* ordered MoS$_{0.25}$Se$_{1.75}$ (Cm), under 2 GPa: PBE0@PBE calculated lowest direct bandgap 2.220 eV
* Cd$_2$Ti$_2$P$_3$Cl$_3$ (C2/m): PBE+D3(BJ) calculated lowest direct bandgap 0.602 eV
* WMoS2Se2 (P-6m2): HSE06@PBE calculated lowest direct bandgap 1.248 eV; vs experiment: WMoS2Se2 (alloy, P63/mmc): optical gap = 1.74 eV (nanostructure, UV-Vis absorbance)
* Al4GaN5 (R3m), +1.6% biaxial strain in the (0001) plane: DFT-PBEsol calculated lowest direct bandgap 3.032 eV
* Hf2ZrTiO8 (P-42m), -0.75% biaxial strain in the (001) plane: DFT-HSE06 calculated lowest direct bandgap 5.209 eV
* ordered Hg$_{0.5}$Zn$_{0.5}$Se (P3m1), ε_[1$\bar{1}$00] = +2.4%, uniaxial: PBE0 (remark: doubtful: the step to a band edge, which was taken from another method's bands, may not hold here) calculated lowest direct bandgap 1.271 eV
* ordered Ga$_{1.5}$Al$_{0.5}$O$_3$ (Cm), +1% biaxial (100) strain at constant perpendicular cell length: PBE0@PBE calculated lowest direct bandgap 4.771 eV; vs experiment: Ga1.5Al0.5O3 (alloy, monoclinic beta, C2/m): band gap = 5.15 eV (film, XPS energy loss onset)
* SbBiSeTe$_2$, nanosheet: DFT-HSE06 calculated lowest direct bandgap 1.423 eV
* In$_2$GaAlAs$_4$ (Pm), +3% biaxial (100) strain at constant perpendicular cell length: DFT-HSE06 calculated lowest direct bandgap 0.387 eV
* SnO$_2$ (P6$_2$22): MS2 calculated lowest direct bandgap 2.408 eV; vs experiment: SnO2 (rutile, P42/mnm): band gap = 3.5 eV
* ordered Hf$_{0.75}$Zr$_{0.25}$O$_2$ (C222): DFT-HSE06 calculated lowest direct bandgap 5.951 eV
* In$_2$Ga$_2$AlP$_5$ (R3m), (0001) in-plane biaxial strain of -1.2%: r2SCAN+rVV10 calculated lowest direct bandgap 1.244 eV